A15-type V3Ge (under uniaxial strain of +1% in the [111] direction) was studied in AM05, where its density of states within about 0.2 eV of the Fermi level equals 1.540 states/eV per atom.
Within DFT (LDA), tetragonal Ba2CaWO6 (space group I4/m) is found to have a lattice constant a of 5.829 Å, a lattice constant c of 8.359 Å, a density of 6.951 g/cm³ and a mean distance to the nearest neighbour of 2.115 Å. Experiment gives it a = 5.93, c = 8.397 Å (diffraction).
Within rev-vdW-DF2, hexagonal MoReTe4 (space group P-6m2) is found to have a lattice constant a of 3.605 Å, a lattice constant c of 13.74 Å, a density of 8.514 g/cm³, a mean distance to the nearest neighbour of 2.726 Å, a shortest distance from Mo to its first shell of neighbours of 2.749 Å and a longest distance from Mo to its first shell of neighbours of 2.749 Å.
tetragonal Ga2S2Te (space group I41md) (-3.6% isotropic strain within the (001) plane) was studied in DFT (PBEsol), where its strain normal to the (001) plane equals 1.960 %.
Within DFT (LDA), wurtzite AlAs (space group P63mc) (+3% biaxial strain in the (0001) plane) is found to have a lowest optical phonon at the zone centre (negative if imaginary) of 69.27 cm⁻¹.
Within DFT (LDA), trigonal TiNbAlC (space group P-3m1) (under uniaxial strain of +2.4% in the [1-100] direction) is found to have a volume of 13.9 Å³ per atom.
TlSe-type TlInTe2 was studied in DFT (PBEsol), where its lowest optical phonon at the zone centre (negative if imaginary) equals 22.80 cm⁻¹.
tetragonal Hf2PtCu (space group P4/mmm) was studied in SevenNet-l3i5 (machine-learned potential) (remark: without LO-TO splitting), where its highest zone-center phonon equals 154 cm⁻¹.